Calculated properties

crystal  space group  method  remark  formation energy per atom [eV atom⁻¹]  observed
Ti3InN  Pm-3m  PET-OMat-S (machine-learned potential)  -  -0.89  -
Ba4MgSe5  No. 166  mBEEF  doubtful: it includes the strain energy of another functional's geometry  -2.05  -
Hf3B4  No. 71  r²SCAN-L  -  -0.85  -
Ga2AlB2Sb5  No. 8  DFT-HSE06  -  0.09  -
LiZn2InO4  I-42m  DFT-r2SCAN  -  -1.77  -
PtAl  No. 156  DFT (LDA)  doubtful: it includes the strain energy of another functional's geometry  -0.57  PtAl (P213): formation enthalpy -199.9 kJ/mol (quoted from the de Boer and Pretorius compilations)
GdFClI  R3m  SevenNet-l3i5+D3(BJ) (machine-learned potential)  -  -2.76  -
ZnHfN2  No. 141  DFT-HSE06  -  -1.08  -
Cu2CdGeS2Se2  No. 42  DFT-HSE06  -  -0.50  -
Ba2RuAlO6  No. 225  r²SCAN+D3(BJ)-ATM  not the ground state  -2.57  -
Rb2CuAuC4  Pmmm  DFT-HSE06  -  0.20  -
K2SeI4  No. 139  SevenNet-0 (machine-learned potential)  -  -0.99  -